Simulation summary

Crystal & Space group & System & measured & Theory & V/N [Å3/atom] \\
\hline
CdMg2S5Zn2 & No. 25 & - & - & r2SCAN & 21.9 \\
zirconium digermanide & No. 63 & - & volume 17.78 Å³/atom (diffraction) & r2SCAN & 18.2 \\
Heusler AlRu2Ta & No. 225 & spin-paired calculation & - & r2SCAN & 14.6 \\
Mg7O9Ru2 & No. 162 & - & - & r2SCAN & 9.5 \\
Co8Cu3Li4Sb4Sc3Sn6Zr7 & No. 8 & - & - & r2SCAN & 17.0 \\
BaZn15S16 & P63mc & - & - & r²SCANh & 20.6 \\
cinnabar-type mercury selenide & No. 154 & - & HgSe (F-43m): volume 27.98 Å³/atom (diffraction) & r²SCAN+rVV10 & 26.1 \\
Ca2Cs2O12S3 & No. 198 & - & - & r2SCAN & 16.3 \\